Calculated properties

- ordered CoPtSi0.5Ge0.5 [P3m1]: PET-OMat-S (machine-learned potential) shear modulus (Hill average) 51.85 GPa, Young's modulus (Hill average) 140.1 GPa, elastic constant C11 261.9 GPa, elastic constant C12 150.6 GPa, elastic constant C13 125.5 GPa, elastic constant C33 158.2 GPa
- ordered CuIn0.5Al0.5O2 [C2/m]: PBEsol shear modulus (Hill average) 54.86 GPa, Young's modulus (Hill average) 147.1 GPa, Poisson's ratio (Hill average) 0.340, longitudinal speed of sound in a polycrystal 6.215 km/s, transverse speed of sound in a polycrystal 3.057 km/s
- zinc-blende CdTe [F-43m]: LDA+U shear modulus (Hill average) 15.01 GPa, Young's modulus (Hill average) 40.63 GPa, elastic constant C11 58.26 GPa, elastic constant C12 40.01 GPa, elastic constant C44 20.96 GPa; vs measured: shear modulus 14 GPa (polycrystal, 298 K), Young's modulus 36.52 GPa (cubic), C11 53.5 GPa (300 K), C12 36.5 GPa (cubic, single crystal, 300 K, ultrasonic or resonance frequency), C44 20.4 GPa (cubic)
- antiperovskite Ca3BiN: SevenNet-l3i5 (machine-learned potential) shear modulus (Hill average) 35.72 GPa, Young's modulus (Hill average) 87.77 GPa, elastic constant C11 101.2 GPa, elastic constant C12 30.29 GPa, elastic constant C44 35.90 GPa
- NiO [R-3m]: PBEsol shear modulus (Hill average) 77.09 GPa, Young's modulus (Hill average) 207.4 GPa, elastic constant C11 324.5 GPa, elastic constant C12 166.0 GPa, elastic constant C13 186.3 GPa, elastic constant C33 288.5 GPa; vs measured: shear modulus 90.77 GPa (298 K, Voigt-Reuss-Hill average of measured pseudocubic elastic constants), Young's modulus 231.9 GPa (single crystal, 298 K, Voigt-Reuss-Hill average of measured pseudocubic elastic constants)
- CuCoAl2 [Fm-3m]: SevenNet-0 (machine-learned potential) shear modulus (Hill average) 22.52 GPa, Young's modulus (Hill average) 64.32 GPa, elastic constant C11 161.4 GPa, elastic constant C12 143.4 GPa, elastic constant C44 40.86 GPa, Poisson's ratio (Hill average) 0.428
- HfV2Si6 [C222]: PET-OMAD-S (machine-learned potential) shear modulus (Hill average) 115.6 GPa, Young's modulus (Hill average) 279.6 GPa, Poisson's ratio (Hill average) 0.209, longitudinal speed of sound in a polycrystal 7.188 km/s, transverse speed of sound in a polycrystal 4.359 km/s, elastic Debye temperature 600.6 K
- WC-type NbN [P-6m2]: PET-OMAD-S (machine-learned potential) shear modulus (Hill average) 187.7 GPa, Young's modulus (Hill average) 464.8 GPa, elastic constant C11 513.1 GPa, elastic constant C12 174.2 GPa, elastic constant C13 156.0 GPa, elastic constant C33 682.2 GPa; vs measured: NbN (hexagonal epsilon-NbN, P63/mmc): shear modulus 200.5 GPa (ceramic, 300 K, ultrasonic interferometry); NbN (ε, hexagonal, P63/mmc): Young's modulus 480 GPa
- rutile TiO2: LDA+U shear modulus (Hill average) 113.5 GPa, Young's modulus (Hill average) 294.3 GPa, energy relative to the P3121 structure -340.3 meV/atom, Poisson's ratio (Hill average) 0.296; vs measured: shear modulus 113.1 GPa (rutile), Young's modulus 282 GPa (rutile, polycrystal, 298 K), Poisson's ratio 0.278 (rutile, single crystal, 298 K, Hill average from single-crystal constants, ultrasonic pulse)
- body-centered cubic Ta: SevenNet-l3i5 (machine-learned potential) shear modulus (Hill average) 21.31 GPa, Young's modulus (Hill average) 61.71 GPa, elastic constant C11 235.1 GPa, elastic constant C12 177.6 GPa, elastic constant C44 17.43 GPa; vs measured: shear modulus 69.2 GPa (bcc), Young's modulus 186 GPa (bulk), C11 267 GPa (single crystal, 300 K), C12 160.8 GPa (single crystal, 300 K), C44 82.6 GPa (cubic, single crystal, 298 K)
- AlGa2As3 [P3m1]: r²SCAN shear modulus (Hill average) 46.55 GPa, Young's modulus (Hill average) 115.4 GPa, Poisson's ratio (Hill average) 0.240, Vickers hardness (empirical estimate) 7.028 GPa, longitudinal speed of sound in a polycrystal 5.355 km/s
- Heusler LiIrGa2: PET-OMat-S (machine-learned potential) shear modulus (Hill average) 36.28 GPa, Young's modulus (Hill average) 99.16 GPa, elastic constant C11 137.0 GPa, elastic constant C12 117.2 GPa, elastic constant C44 79.50 GPa, Poisson's ratio (Hill average) 0.366
- Ga2AlPAs2 [P3m1]: GFN1-xTB (tight binding) shear modulus (Hill average) 29.87 GPa, Young's modulus (Hill average) 75.99 GPa, elastic constant C11 99.75 GPa, elastic constant C12 36.80 GPa, elastic constant C13 30.83 GPa, elastic constant C33 104.1 GPa
- Zn2PbGeO6 [R3]: MACE-MPA-0 (machine-learned potential) shear modulus (Hill average) 64.66 GPa, Young's modulus (Hill average) 171.5 GPa, elastic constant C11 279.4 GPa, elastic constant C12 137.6 GPa, elastic constant C13 108.9 GPa, elastic constant C33 225.7 GPa
- CoCu3 [Pmmm]: PET-OMat-S (machine-learned potential) shear modulus (Hill average) 57.73 GPa, Young's modulus (Hill average) 154.0 GPa, Poisson's ratio (Hill average) 0.334, longitudinal speed of sound in a polycrystal 5.083 km/s, transverse speed of sound in a polycrystal 2.540 km/s, elastic Debye temperature 375.0 K
- rock-salt RbI, under 1 GPa pressure: PBE shear modulus (Hill average) 5.61 GPa, Young's modulus (Hill average) 14.87 GPa, enthalpy relative to the P63/mmc structure -20.22 meV/atom; vs measured: RbI (NaCl structure, Fm-3m) at ambient pressure: shear modulus 5.03 GPa (polycrystal, 298 K, Voigt-Reuss-Hill average of single-crystal constants, from single-crystal elastic constants), Young's modulus 13.04 GPa (polycrystal, 298 K, Voigt-Reuss-Hill average of single-crystal constants, from single-crystal elastic constants)
- HfTi2NiSi4 [Pm]: PET-OMat-S (machine-learned potential) shear modulus (Hill average) 60.29 GPa, Young's modulus (Hill average) 158.8 GPa, Poisson's ratio (Hill average) 0.317, longitudinal speed of sound in a polycrystal 6.004 km/s, transverse speed of sound in a polycrystal 3.108 km/s, elastic Debye temperature 421.8 K
- AgMg [R-3m]: EAM (force field) (remark: doubtful: it relaxed to a cell whose proportions differ from the given one's by over 8%) shear modulus (Hill average) 19.47 GPa, Young's modulus (Hill average) 53.06 GPa, elastic constant C11 104.5 GPa, elastic constant C12 53.15 GPa, elastic constant C13 39.50 GPa, elastic constant C33 106.6 GPa
- TaCu [P4/mmm]: PET-OMAD-S (machine-learned potential) shear modulus (Hill average) 64.03 GPa, Young's modulus (Hill average) 171.3 GPa, elastic constant C11 257.7 GPa, elastic constant C12 163.7 GPa, elastic constant C13 122.5 GPa, elastic constant C33 257.6 GPa
- wurtzite ZnS: PET-OMAD-S (machine-learned potential) shear modulus (Hill average) 35.04 GPa, Young's modulus (Hill average) 91.02 GPa, elastic constant C11 125.5 GPa, elastic constant C12 56.33 GPa, elastic constant C13 42.44 GPa, elastic constant C33 145.3 GPa; vs measured: shear modulus 33.3 GPa (single crystal), Young's modulus 87.3 GPa (single crystal), C11 122 GPa (single crystal, ultrasonic), C12 60 GPa (wurtzite (2H), single crystal, 298 K), C13 50.9 GPa, C33 140 GPa (single crystal, ultrasonic)
- V2CoNiSi2 [R3m]: PET-OMat-S (machine-learned potential) shear modulus (Hill average) 93.34 GPa, Young's modulus (Hill average) 238.7 GPa, elastic constant C11 308.5 GPa, elastic constant C12 119.5 GPa, elastic constant C13 112.7 GPa, elastic constant C33 310.9 GPa
- NaSc2AgO4 [C2/m]: SevenNet-0 (machine-learned potential) shear modulus (Hill average) 37.47 GPa, Young's modulus (Hill average) 99.85 GPa
- AgCuAl2 [P3m1]: MACE-MPA-0 (machine-learned potential) shear modulus (Hill average) 27.94 GPa, Young's modulus (Hill average) 75.99 GPa, elastic constant C11 123.2 GPa, elastic constant C12 71.74 GPa, elastic constant C13 66.93 GPa, elastic constant C33 160.9 GPa
- zinc-blende GaSb: PBEsol shear modulus (Hill average) 31.17 GPa, Young's modulus (Hill average) 77.83 GPa, elastic constant C11 80.95 GPa, elastic constant C12 36.90 GPa, elastic constant C44 39.33 GPa, Poisson's ratio (Hill average) 0.248; vs measured: shear modulus 34.2 GPa (isotropic average of measured elastic constants), Young's modulus 85 GPa (polycrystal, 298 K), C11 88.3 GPa (zincblende, 300 K), C12 40.23 GPa (cubic), C44 43.3 GPa (cubic, 298 K), Poisson's ratio 0.3 (sphalerite)
- BaLaSi4 [P2/m]: PET-OMAD-S (machine-learned potential) shear modulus (Hill average) 22.22 GPa, Young's modulus (Hill average) 60.06 GPa, Poisson's ratio (Hill average) 0.352, longitudinal speed of sound in a polycrystal 4.498 km/s, transverse speed of sound in a polycrystal 2.152 km/s, elastic Debye temperature 255.5 K
- NaSnP [P6_3mc]: PBE shear modulus (Hill average) 17.34 GPa, Young's modulus (Hill average) 43.23 GPa, elastic constant C11 72.12 GPa, elastic constant C12 14.50 GPa, elastic constant C13 13.67 GPa
- B2 CeMg [Pm-3m]: PET-OMat-S (machine-learned potential) shear modulus (Hill average) 18.68 GPa, Young's modulus (Hill average) 45.94 GPa, elastic constant C11 34.69 GPa, elastic constant C12 25.08 GPa, elastic constant C44 41.98 GPa, Poisson's ratio (Hill average) 0.229
- NaLi2F3 [I4/mmm]: PBE shear modulus (Hill average) 32.24 GPa, Young's modulus (Hill average) 81.05 GPa, elastic constant C11 102.8 GPa, elastic constant C12 27.89 GPa, elastic constant C13 33.52 GPa
- Sr2GaNbO6 [P4/mmm]: SevenNet-l3i5 (machine-learned potential) shear modulus (Hill average) 86.07 GPa, Young's modulus (Hill average) 217.5 GPa, elastic constant C11 307.7 GPa, elastic constant C12 92.21 GPa, elastic constant C13 92.62 GPa, elastic constant C33 223.0 GPa
- HgCd2S2Se [P3m1]: PBEsol shear modulus (Hill average) 16.27 GPa, Young's modulus (Hill average) 44.62 GPa, elastic constant C11 85.33 GPa, elastic constant C12 46.62 GPa, elastic constant C13 41.27 GPa, elastic constant C33 90.67 GPa
- InS [C2/m]: PBE+D3(BJ) shear modulus (Hill average) 20.45 GPa, Young's modulus (Hill average) 51.93 GPa, Poisson's ratio (Hill average) 0.270
- Fe4PtNi3 [P4/mmm]: PET-OMat-S (machine-learned potential) shear modulus (Hill average) 87.27 GPa, Young's modulus (Hill average) 223.3 GPa, elastic constant C11 214.3 GPa, elastic constant C12 131.7 GPa, elastic constant C13 139.0 GPa, elastic constant C33 288.4 GPa